Calculated properties

At the DFT-PBEsol level, wolframite TaInO$_4$ (uniaxially strained by -1% along [100]) shows an electron band mass of 1.03 m_0. At the MACE-MPA-0 (machine-learned potential) level, Sc$_2$S$_3$ (Fddd) shows a volume per atom of 21 Å3/atom. At the DFT-PBEsol level, PdScLiGe (P-43m) (biaxial ε$_∥$ = -0.5%, (111) plane) shows a D(E) averaged from about 0.4 eV below to about 0.4 eV above E$_F$ of 0.459 states/eV per atom, an energy difference ΔE with respect to the unstrained lattice of 0.441 meV/atom and an average in-plane stress (tensile positive) of -0.820 GPa. At the GAM level, HgGaSe2 (I4/mcm) (at 6 GPa) shows a D(E) averaged from about 0.2 eV below to about 0.2 eV above E$_F$ of 0.441 states/eV per atom. According to DFT-r2SCAN, ordered In$_{0.5}$Ga$_{0.5}$Sb (R-3m) has a formation energy of 0.0 eV per atom. According to DFT (LDA), C$_2$H$_6$N$_{10}$S$_2$ (P-1) has an electron band mass of 2.62 m_0. At the CAM-B3LYP level, C$_{22}$H$_{18}$N$_4$O$_6$S$_2$ (P2$_1$/c) (uniaxially strained by +0.5% along [100]) (remark: doubtful: the k-mesh, or the interpolation on it, may be too coarse) shows a theoretical E$_g$ (direct) of 4.495 eV. According to PET-OMat-S (machine-learned potential), AlZn$_7$Ba$_2$ (P-4m2) has a bulk modulus B$_0$ of 39 GPa. At the SevenNet-l3i5 (machine-learned potential) level, AuLaSi (P6$_3$mc) (remark: doubtful) shows a formation energy of -0.9 eV per atom. According to PET-MAD-S 1.6 (machine-learned potential), Ge5STe4 (C2/m) has a volume per atom of 25 Å3/atom. At the DFT-PBEsol level, ZrTi2S (Cmcm) shows a Debye temperature derived from elastic moduli of 508.4 K. At the LDA+U level, Bi$_2$FeO$_6$ (Pnnm) (P = 10 GPa) shows a net spin moment of 0.4 μ_B/atom. According to r²SCAN+D3(BJ), C$_6$H$_{12}$N$_2$O$_8$ (P-1) (remark: doubtful) has a hole conductivity effective mass (directional harmonic mean) of 3.100 m_0. At the HISS level, Co$_4$NiGe$_2$ (R-3m) shows a net spin moment of 1.1 μ_B/atom. According to MACE-MPA-0 (machine-learned potential), PbCa$_2$Ba (Cmcm) (remark: doubtful: it relaxed to a cell whose proportions differ from the given one's by over 8%) has a formation energy of -0.4 eV per atom. According to PET-OMat-S (machine-learned potential), MnZrGe (P-62m) has a volume per atom of 16 Å3/atom. At the PET-OMat-S (machine-learned potential) level, ordered Hf$_{0.5}$Ti$_{2.5}$C$_2$ (P3m1) (P = 4 GPa) shows a volume per atom of 13 Å3/atom. According to TASK, RhBaO$_6$I (P312) has a theoretical band gap of 2.3 eV. According to optB88-vdW, TaKO$_3$ (Pm-3m) (relaxed from P4mm) has a bulk modulus B$_0$ of 195 GPa. Experimentally, TaKO3 (Pm-3m) has a bulk modulus of 235 GPa (cubic perovskite, adiabatic). At the DFT-r2SCAN level, Ni$_8$IrCoNb$_2$ (P-4m2) (uniaxially strained by +1.6% along [100]) shows a D(E) averaged from about 0.4 eV below to about 0.4 eV above E$_F$ of 0.751 states/eV per atom, a spin polarization P close to the Fermi level of -23.34 % and a largest single-site spin moment (m$_{max}$) of 1.834 μB. According to PET-OMat-S (machine-learned potential), MgGeS2 (P4/mmm) has a formation energy of -0.8 eV per atom. According to DFT-r2SCAN, SrS$_3$ (P-42$_1$m) has a volume per atom of 23 Å3/atom. At the MACE-MPA-0 (machine-learned potential) level, Ag$_4$NiPt$_5$ (P4/mmm) shows a formation energy of 0.0 eV per atom. According to B3LYP, Nb$_2$BaO$_6$ (Pmma) (biaxial ε$_∥$ = +2.4%, (001) plane) has a theoretical band gap of 3.5 eV. As measured, unstrained Nb2BaO6 (C2221) has a band gap of 3.77 eV (powder, diffuse reflectance).